Crystal; Symmetry; System; Theory; Remark; Result; lab value
CoNi3RuSi10; Imm2, orthorhombic; -; GGA-PBEsol; -; atomic volume 13.2 Å3/atom; -
ZrHfN2; P4/mmm; (110) surface, 4.5 Å film; GGA-PBEsol; -; "mean NN distance 2.198 Å; separation of the film's two opposite outermost atomic planes 2.345 Å; shortest nearest-neighbor distance 2.163 Å"; -
chalcopyrite AgGaS2; I-42d, tetragonal; Ag_Ga⁰, 32-atom cell; SCAN; doubtful: the moment doesn't fit the electron count, so bands are partly filled on this k-mesh; "total spin moment per cell 1.338 μ_B; largest local magnetic moment (spin contribution) 0.137 μ_B"; -
MoS8TaW2; Pmm2, orthorhombic; Nb_W (site 1 of 2), 25% Nb; r2SCAN+D3(BJ); -; "unit cell dimension a 3.237 Å; lattice constant b 12.19 Å; lattice parameter c 5.608 Å; average bond length at the dopant site (6 nearest neighbors) 2.446 Å; relative change in volume per atom 1.040 %"; -
Sb2Se2Te; R3m, rhombohedral; Br_Te, under +2% of biaxial strain in the (0001) plane, 1 in 7; PBE+D3(BJ); -; substitutional energy -0.27 eV; -
modderite (AsCo); -; Sn_As, 1 in 16; r2SCAN+rVV10; -; "average DOS within approximately ±0.4 eV of the Fermi level 0.442 states/eV per atom; total spin moment per cell 4.701 μ_B; largest local magnetic moment (spin contribution) 0.678 μ_B"; -
(1 0 0) PdSi2Ti surface; Pmn2_1, orthorhombic; 3.9 Å film; GGA-PBE; -; vacuum work function 4.46 eV; -
(11-20) CIn2S surface; R3m, rhombohedral; 9.6 Å film; PBE0; -; E_vac − E_CBM 3.92 eV; -
Al6WZr; C2/m, monoclinic; Sn_Al (next to 8 Al, 2 W and 2 Zr), under +1% of biaxial strain in the (001) plane ({101} on the underlying tetragonal axes), 5.56% Sn; r²SCAN; -; average DOS within approximately ±0.4 eV of the Fermi level 0.264 states/eV per atom; -
(1 1 0) ordered Ge0.5Si0.5O2 surface; C222_1, orthorhombic; 10.0 Å film; HSE06@PBE; -; calculated energy gap 5.67 eV; -
Al3B5N8; Cm, monoclinic; B_Al⁰ (site 2 of 3), 32-atom cell; r²SCAN; -; "avg. 1NN radial relaxation around the defect (+ outward, − inward) -0.146 Å; largest displacement of a host atom 0.164 Å"; -
(11-20) AgBr2Cu surface; R3m, rhombohedral; 4.2 Å film; GGA-PBE; -; "mean NN distance 2.451 Å; separation of the film's two opposite outermost atomic planes 2.718 Å; shortest nearest-neighbor distance 2.386 Å"; -
(1 0 0) rutile-type O2Si surface; -; 10.6 Å film; MS2; -; E_vac − E_VBM 8.90 eV; O2Si (amorphous): ionisation energy 9.4 eV
(0 1 0) δ-CsI3Pb surface; Pnma, orthorhombic; 9.5 Å film; GGA-PBEsol; -; "mean NN distance 3.179 Å; separation of the film's two opposite outermost atomic planes 7.608 Å; shortest nearest-neighbor distance 2.989 Å"; -
BiBr2S2Sb; Pmn2_1, orthorhombic; -; PBE+D3(BJ); -; "hole eff. mass (directional harmonic avg.) 0.886 m0; E_mix (ref. SbSBr and BiSBr, both Pnma) -1.342 meV per atom"; -
Mg2S3Sn; Immm, orthorhombic; -; GGA-PBEsol; -; "hole eff. mass (directional harmonic avg.) 0.225 m0; Voigt–Reuss–Hill shear modulus 37.93 GPa; Hill Young's modulus EH 96.32 GPa; Poisson's ratio (Hill) 0.270; speed of sound (longitudinal, polycrystalline) 5.720 km s⁻¹"; -
(0 1 0) B27 SiTi surface; -; 5.5 Å film; PW91; -; vacuum work function 3.93 eV; -
(1 0 0) GeMn2Ru surface; Ama2, orthorhombic; 4.1 Å film; GGA-PBE; -; vacuum work function 4.58 eV; -
Ba3O9SnZr2; Cmmm, orthorhombic; -; GGA-PBE; -; "mass per unit volume 6.374 g/cm^3; mean NN distance 2.269 Å; unit cell dimension a 5.939 Å; lattice constant b 17.81 Å; lattice parameter c 4.221 Å; mean separation ⟨d⟩ between zirconium and its 6 closest neighbors 2.107 Å"; -
Si7Sn5; P1, triclinic; V_Si⁰ (site 1 of 7), 24-atom cell; GGA-PBEsol; -; "avg. 1NN radial relaxation around the defect (+ outward, − inward) -0.422 Å; largest displacement of a host atom 1.604 Å"; -
Ba2CaOPb; P4/mmm, tetragonal; -; DFT-LDA; -; average DOS within approximately ±0.4 eV of the Fermi level 0.262 states/eV per atom; -
BiSbSeTe2; -; two-dimensional structure; DFT-LDA; doubtful; E_vac − E_VBM 5.19 eV; -
ThCr2Si2-type BaP2Zn2; -; -; GGA-PBEsol; -; "unit cell dimension a 3.970 Å; lattice parameter c 13.02 Å; mass per unit volume 5.340 g/cm^3; mean NN distance 2.633 Å; shortest nearest-neighbor distance 2.456 Å"; a = 4.019, c = 13.228 Å (diffraction)
(0 1 0) NTiZr surface; Cmmm, orthorhombic; 15.4 Å film; GGA-PBE; -; "mean NN distance 2.149 Å; separation of the film's two opposite outermost atomic planes 14.39 Å; shortest nearest-neighbor distance 2.096 Å"; -